crystal & symmetry & case & method & remark & average volume per atom [A^3/atom] & experiment \\
\hline
SrW$_{2}$O$_{6}$ & C2/m & under biaxial strain of -1% in the (001) plane & BLYP & - & 14.8 & - \\
ZnLa$_{2}$VO$_{6}$ & R-3 & - & HSE & - & 12.0 & - \\
ordered Cd$_{0.5}$Zn$_{0.5}$S & P3m1 & - & Stillinger-Weber (force field) & - & 22.2 & - \\
Ca2LaSc & P4mm & - & r²SCAN+D3(BJ) & - & 35.7 & - \\
B2NP & P3m1 & +2% biaxial strain in the (10-10) plane & HSEsol & - & 8.9 & - \\
AlB$_{3}$As$_{4}$ & R3m & under 8 GPa & LDA & - & 14.3 & - \\
4H-tin disulfide & - & - & rev-vdW-DF2 & - & 23.1 & - \\
Li$_{4}$OBr$_{2}$ & I4/mmm & - & PBEsol+D3 & - & 14.4 & - \\
ordered Cd$_{0.6}$Hg$_{0.4}$Te & Imm2 & - & LDA & - & 33.7 & - \\
Si$_{5}$C & I-4m2 & - & GFN1-xTB (tight binding) & - & 17.9 & - \\
Ba$_{2}$TiMnSe$_{6}$ & P-3m1 & - & SevenNet-l3i5 (machine-learned potential) & not the ground state & 26.1 & - \\
strontium metasilicate & Pm-3m & under 5 GPa & r²SCAN & - & 9.6 & SrSiO3 (C2/c) at ambient pressure: volume = 14.92 Å³/atom (293 K, diffraction) \\
Sr$_{2}$As & I4/mmm & - & N12-SX & - & 32.8 & - \\
Cd5ZnSe4Te2 & Cm & - & PET-MAD-S 1.6+D3(BJ) (machine-learned potential) & - & 29.3 & - \\
AuZrAsO$_{5}$ & C2/c & - & AM05 & - & 15.0 & - \\
CoAuIn$_{3}$ & P3m1 & - & MACE-MPA-0 (machine-learned potential) & - & 20.1 & - \\
LuScInF$_{7}$ & Amm2 & - & SevenNet-0 (machine-learned potential) & - & 15.8 & - \\
CuAu-type copper indium diselenide & - & under biaxial strain of -3% in the (001) plane & LDA & - & 23.6 & unstrained CuInSe2 (I-42d): volume = 24.30 Å³/atom (293 K, diffraction) \\
Ir3Ru & Pm-3m & - & LDA & - & 13.8 & - \\
Pt2Mo-type MoNi$_{2}$ & - & - & OFR2 & - & 11.9 & - \\
Ta2Ge & I4/mcm & - & LDA & - & 16.2 & - \\
AgCuCdSiSe$_{4}$ & I-4 & ε_[110] = +3.6%, uniaxial & HSE & - & 24.5 & - \\
In$_{2}$SbAlP$_{3}$As & Pm & - & HSE & - & 25.2 & - \\
KCuS & Cmcm & - & LDA & - & 28.3 & - \\